When MgZnGa4O8 (Amm2) (lattice parameters set to MgZnAl4O8 values) is calculated with PBEsol, the calculated smallest direct gap is 3.160 eV. Experiment gives unstrained MgZnGa4O8 (alloy, Fd-3m) a band gap of 4.75 eV (optical absorption).
When Na2OsCl6 (R-3) is calculated with HSE06 (remark: doubtful), the calculated band gap is 1.5 eV.